Computed values

trigonal IrCoPbO6 (P-31m) by MACE-MPA-0 (machine-learned potential) => mean atomic volume 12.3 A^3/atom
cubic Sc2IrCo (Fm-3m) by hybrid DFT (HSE06) => magnetic moment per atom 0.10 μ_B/atom
Hf2Co2Zn, slab model of the (010) surface, about 10 Å thick (on the ordered crystal's own axes), with Ni for the outermost Co by hybrid DFT (HSE06) => work function 3.85 eV
SrFeRhAs2 (I-4m2), neutral Rh-on-Fe antisite, 25-atom cell by DFT-PBEsol => N(E) within ~0.4 eV of EF 0.537 states/eV per atom
rhombohedral In3AlP3As (R3m), As-site Se (next to 4 In), 1 in 6 by MS0 (remark: doubtful: it includes the strain energy of another functional's geometry) => substitution energy 0.54 eV
orthorhombic copper(II) pyrovanadate (Fdd2), (010)-oriented surface, 10.2 Å film by DFT-PBEsol (remark: not the ground state) => largest local spin magnetic moment μ_spin 0.543 μ_B
CuAlSTe (Cc) by hybrid DFT (HSE06) => mean atomic volume 22.7 A^3/atom
tetragonal NbCrPt6 (P4/mmm), Cr-site Mo, 1 in 4 by DFT-PBEsol => N(E) within ~0.4 eV of EF 0.808 states/eV per atom, degree of spin polarisation around EF 43.63 %, total spin magnetic moment of the cell 12.81 μ_B, largest local spin magnetic moment μ_spin 3.413 μ_B
trigonal LaZrPd2Sb2 (P-3m1), (11-20)-oriented surface, 9.1 Å film by DFT (r2SCAN) => N(E) within ~0.2 eV of EF 0.678 states/eV per atom
tetragonal Na2H4AlO4Cl (P4/nmm), neutral vacancy on the Cl sublattice, 48-atom cell, from the pure elements by PBEsol+D3(BJ) (remark: doubtful: it includes the strain energy of another functional's geometry) => E_form 4.50 eV
CdHg4Zn3Te8 (Cm), Sb substituting for Hg (site 1 of 4), 1 in 12 by DFT (r2SCAN) => unit-cell edge length a 7.814 Å, b-axis lattice constant 4.505 Å, unit cell dimension c 29.91 Å, avg. dopant–NN distance (4 neighbors) 2.960 Å, relative variation of the volume per atom 0.250 %
monoclinic ScAu8Ag2 (C2/m), (100)-oriented surface, 21.4 Å film by PET-MAD-S 1.6 (machine-learned potential) => γ_surf 1.02 J m-2
ScPt3Al2 (P63/mmc), (10-10) surface, 3.7 Å film by GAM (remark: doubtful: it includes the strain energy of another functional's geometry) => γ_surf 1.90 J m-2
YbCo3 (R-3m), Ru substituting for Co (site 2 of 3), 11.1% Ru by PBEsol+SOC (remark: 4f moments left out) => N(E) within ~0.4 eV of EF 1.313 states/eV per atom, total spin magnetic moment of the cell 10.72 μ_B, largest local spin magnetic moment μ_spin 1.634 μ_B, largest magnitude of the atomic orbital moment μL 0.132 μ_B
cubic Mg2ZrRh (F-43m), Mg-site Cd (next to 4 Mg and 4 Zr), 1 in 16 by DFT (r2SCAN) => unit-cell edge length a 6.611 Å, avg. dopant–NN distance (8 neighbors) 2.870 Å, relative variation of the volume per atom 0.127 %
tetragonal Cr3Mn4 (I4/mmm) by DFT (r2SCAN) => N(E) within ~0.2 eV of EF 1.070 states/eV per atom
monoclinic AgS2 (P2/c), neutral vacancy on the S sublattice (site 1 of 2), 24-atom cell, Ag-rich by r²SCAN+D4 => E_form 1.18 eV
monoclinic ZrSn4S2Se8 (Cm), nanosheet, 1 layer by SevenNet-0+D3(BJ) (machine-learned potential) => E_form -0.54 eV/atom
monoclinic Zr2TeSe3 (Cm) by vdW-DF3-opt2 => mean atomic volume 22.6 A^3/atom
Mg3Y3PdGa2 (P31m), neutral Mg-on-Ga antisite, 27-atom cell, from the pure elements by hybrid DFT (HSE06) (remark: doubtful: it includes the strain energy of another functional's geometry) => E_form 1.93 eV
tetragonal Rb3PdF5 (P4/mbm), F-site O (next to 4 Rb), 1 in 20 by DFT-PBEsol => total spin magnetic moment of the cell 1 μ_B, largest local spin magnetic moment μ_spin 0.935 μ_B
tetragonal NbAu2 (I4/mmm), neutral antisite Nb on the Au sublattice, 27-atom cell, Nb-rich by DFT-PBEsol => E_form -0.12 eV
monoclinic CaIrO4 (P21/c), (010)-oriented surface, 7.7 Å film by DFT (r2SCAN) => largest local spin magnetic moment μ_spin 0.683 μ_B
SrLa2Sn2 (P4/mbm) by MACE-MPA-0 (machine-learned potential) => lowest optical phonon frequency at Γ (imaginary shown as negative) 36.43 cm-1
orthorhombic Al4Co4Ni4CuAg3 (Immm) by DFT-PBEsol => magnetic moment per atom 0.22 μ_B/atom
Fr2SnI4 (I4/mmm), (100) surface, 9.2 Å film by r²SCAN+rVV10 => calculated lowest direct bandgap 1.447 eV
orthorhombic Na2ZnSn2S6 (Fdd2), Na-site Hg, 1 in 8 by r²SCAN+rVV10 => substitution energy 3.14 eV
rhombohedral Ni5Sn (R32), neutral vacancy on the Ni sublattice (next to 9 Ni and 3 Sn), 24-atom cell by hybrid DFT (HSE06) (remark: doubtful: the cells may be in different spin or electronic states, so their differences needn't come from the stated change) => N(E) within ~0.4 eV of EF 0.294 states/eV per atom, degree of spin polarisation around EF -13.70 %, total spin magnetic moment of the cell 12.37 μ_B, largest local spin magnetic moment μ_spin 0.927 μ_B
lacunar spinel V4GaSe8 (F-43m), (001)-oriented surface, 10.0 Å film by hybrid DFT (HSE06) (remark: doubtful: the cells may differ in a second way, such as a distortion that only some of them made, so their differences needn't come from the stated change) => calculated band gap Eg 1.35 eV; vs experiment: bulk V4GaSe8 (cubic lacunar spinel, F-43m): band gap = 0.17 eV (single crystal, 300 K, infrared reflectivity)
tetragonal Ti4VIr3 (I4/mmm), (100)-oriented surface, 8.7 Å film by DFT (r2SCAN) => work function 4.40 eV
monoclinic Ca2WO5 (C2) by DFT-PBEsol => E_form -2.77 eV/atom
monoclinic Zn3Ta2O8 (C2/c), Zn-site Cd (site 1 of 2), 1 in 6 by hybrid DFT (HSE06) => calculated largest energy gap near the Fermi level 5.158 eV, calculated energy gap between occupied and unoccupied states 5.158 eV; vs experiment: undoped Zn3Ta2O8 (C2/c): band gap = 4.5 eV (powder, UV-Vis diffuse reflectance)